[PET-OMat-S (machine-learned potential)] Ni2PtCo3 (I41/amd): K0 = 168 GPa
[r2SCAN] Ni4Zr2HfGe2Si2 (Immm): K0 = 174 GPa
[HISS] Al4Mo2Sc (I4/mmm): K0 = 155 GPa
[Stillinger-Weber (force field)] Zn3Se2Te (Cc): K0 = 74 GPa
[SevenNet-0 (machine-learned potential)] Nb2YO6 (C2/m): K0 = 103 GPa
[PBEsol] Ca2Pd6Ga (C2/m): K0 = 115 GPa
[PET-OMat-S (machine-learned potential)] Ir4Zr3HfSb4 (P-42m): K0 = 137 GPa
[r2SCAN] perovskite strontium ferrate(IV): K0 = 156 GPa; vs observed: bulk modulus 146 GPa
[PET-OMAD-S (machine-learned potential)] Sr4NaB3N6 (Im-3m): K0 = 73 GPa
[PBEsol] Al3Ir2La (Cmcm): K0 = 132 GPa
[PBEsol] Ga6Ti10N (P-31m): K0 = 135 GPa
[PET-OMat-S (machine-learned potential)] In2Ni (Fddd): K0 = 78 GPa
[PBEsol] Hg4BeMgS6 (Cm): K0 = 64 GPa
[PBEsol] ordered Ga2Se1.5Te1.5 (Cm): K0 = 28 GPa
[HSE06+D3] AsPN2F4 (Cm): K0 = 16 GPa
[HSE06+D3] beryllium selenide (P-3m1): K0 = 32 GPa; vs observed: BeSe (zinc blende (B3), F-43m): bulk modulus 92.2 GPa (powder, 300 K)
[PET-MAD-S 1.6 (machine-learned potential)] half-Heusler PbPtHf: K0 = 128 GPa
[MACE-MPA-0 (machine-learned potential)] Pd5AgPt2Mg4 (C2/m): K0 = 111 GPa
[PET-OMAD-S (machine-learned potential)] Zr2Ru3PdSi3 (Amm2): K0 = 199 GPa
[r2SCAN] Mg2Zn2S3Se (Pmm2): K0 = 65 GPa
[MACE-MPA-0 (machine-learned potential)] Lu2ZrTiO7 (Imma): K0 = 180 GPa
[PET-MAD-S 1.6 (machine-learned potential)] AgAuMgBa (R3m): K0 = 41 GPa
[MACE-MPA-0 (machine-learned potential)] Nb2Ti2Pb3BaO12 (I4mm): K0 = 94 GPa
[PBEsol] Ni3Co4 (Immm): K0 = 237 GPa